DFT results

Compound & Symmetry & Case & Theory & Remark & Result & expt. \\
\hline
trigonal IrPd$_2$Te$_6$ & P$\bar{3}$1m & neutral Te vacancy defect (Vac$_\text{Te}$), 27-atom simulation cell, with respect to the elemental phases & vdW-DF-cx & doubtful: it includes the strain energy of another functional's geometry & formation energy E$_f$ 2.26 eV & - \\
rhombohedral Sc$_2$InN & R$\bar{3}$m & - & GGA-PBEsol & - & density of states within about 0.4 eV of the Fermi energy 0.514 states/eV per atom & - \\
Ti2IrCo & R-3m & - & r²SCAN & - & density of states within about 0.4 eV of the Fermi energy 0.505 states/eV per atom; largest atomic spin magnetic moment 1.574 Bohr magnetons & - \\
rhombohedral Sr$_2$IrZn & R3m & - & GGA-PBEsol & - & lowest zone-centre optic mode frequency (negative when imaginary) 80.32 1/cm & - \\
KLaGeS4 & P21 & neutral Ge-on-S antisite (site 3 of 4), 28-atom cell & DFT-LDA & - & theoretical largest E$_g$ near the Fermi energy 0.879 eV; theoretical energy of the lowest unoccupied state relative to the highest occupied state 0.107 eV & undoped KLaGeS4 (P21): band gap = 3.34 eV \\
tetragonal Mn$_5$NiS$_8$ & I$\bar{4}$m2 & Fe at the Mn position (Fe$_\text{Mn}$) (4-fold site), 1 out of 10 & optPBE-vdW & doubtful: it includes the strain energy of another functional's geometry & substitution energy E$_{sub}$ 0.37 eV & - \\
tetragonal Sn$_5$As$_4$P & I4/mmm & (1 1 0) face, thickness t = 11.3 Å & r²SCAN & - & average nearest-neighbour interatomic distance 2.749 angstrom; slab thickness between the outermost nuclei 9.050 angstrom; minimum distance between any two atoms 2.640 angstrom & - \\
rhombohedral Sr$_3$Ta$_2$O$_8$ & R$\bar{3}$m & - & GGA-PBEsol & - & strong optical absorption onset E$_{onset}$ at 10 μm⁻¹ 5.473 eV; reflectance R at λ = 589 nm 12.02 %; index of refraction at 589 nm 2.062; Im(ñ) at 589 nm 0.000; index of refraction at 193 nm 2.560 & - \\